DFT (r2SCAN) run on ScIn2(BO3)3 (C2/c) finished: calculated minimum direct energy gap = 4.44 eV
hybrid DFT (HSE06) run on B2TeO6 (P21/c, no. 14) finished: calculated minimum direct energy gap = 5.54 eV
hybrid DFT (HSE06) run on ordered Hg0.75Zn0.25F (P21/c, no. 14) finished: calculated minimum direct energy gap = 2.26 eV
hybrid DFT (HSE06) run on o-SiP2 (Pnma, no. 62) finished: calculated minimum direct energy gap = 2.09 eV; vs experiment: smallest direct gap 2.26 eV (orthorhombic layered, polarisation-resolved reflectance contrast)
hybrid DFT (HSE06) run on NaBeN (P4/nmm) finished: calculated minimum direct energy gap = 3.01 eV
hybrid DFT (HSE06) run on K9HC13O(OH)8 (P-1, no. 2) finished: calculated minimum direct energy gap = 0.63 eV
DFT (r2SCAN) run on Zr15WO9N16 (R3, no. 146) finished: calculated minimum direct energy gap = 2.48 eV
hybrid DFT (HSE06) run on MgRe2N4 (Cmm2) finished: calculated minimum direct energy gap = 1.52 eV, calculated band gap including spin-orbit coupling = 0.96 eV
HSE06+D3 run on TbH2Cl (R-3m, no. 166) (remark: 4f levels left out) finished: calculated minimum direct energy gap = 2.65 eV, calculated band gap including spin-orbit coupling = 2.43 eV
hybrid DFT (HSE06) run on CsRbGd2O4 (P-6m2, no. 187) finished: calculated minimum direct energy gap = 4.49 eV, calculated band gap including spin-orbit coupling = 4.40 eV
r2SCANh run on Mg2CdAs2 (Pmma, no. 51) finished: calculated minimum direct energy gap = 1.43 eV, calculated band gap including spin-orbit coupling = 1.37 eV, volumetric mass density = 4.26 g/cm^3, formation energy with respect to competing phases = 57 meV/atom
hybrid DFT (HSE06) run on Rb2NaRuBr6 (I4/m) finished: calculated minimum direct energy gap = 2.10 eV
hybrid DFT (HSE06) run on ScAsO4 (P21/c, no. 14) finished: calculated minimum direct energy gap = 3.92 eV, calculated band gap including spin-orbit coupling = 3.92 eV
hybrid DFT (HSE06) run on AuVO3 (Imma, no. 74) finished: calculated minimum direct energy gap = 1.57 eV
hybrid DFT (HSE06) run on Sr3Hf2O7 (Ccce) finished: calculated minimum direct energy gap = 5.73 eV
hybrid DFT (HSE06) run on CeTh3O8 (C2/m, no. 12) finished: calculated minimum direct energy gap = 3.55 eV
hybrid DFT (HSE06) run on Bi2WO6 (P321, no. 150) finished: calculated minimum direct energy gap = 3.09 eV, calculated band gap including spin-orbit coupling = 2.58 eV
hybrid DFT (HSE06) run on NaTaSe2 (P63/mmc, no. 194) finished: calculated minimum direct energy gap = 1.72 eV, calculated band gap including spin-orbit coupling = 0.88 eV
hybrid DFT (HSE06) run on In3AlAs4 (P-43m) finished: calculated minimum direct energy gap = 1.04 eV
hybrid DFT (HSE06) run on Li7MgSi8O7N9 (P1) finished: calculated minimum direct energy gap = 5.68 eV
hybrid DFT (HSE06) run on NaAg3Ge4Si3S12 (R3c, no. 161) finished: calculated minimum direct energy gap = 3.31 eV, calculated band gap including spin-orbit coupling = 3.24 eV
hybrid DFT (HSE06) run on ordered Mg0.5Cd0.5Te (P-4m2, no. 115) finished: calculated minimum direct energy gap = 2.37 eV
hybrid DFT (HSE06) run on (H3O)2(N2O5)(NO3)2 (P-1) finished: calculated minimum direct energy gap = 5.05 eV
hybrid DFT (HSE06) run on LiCuAlBS4 (Pc, no. 7) finished: calculated minimum direct energy gap = 3.76 eV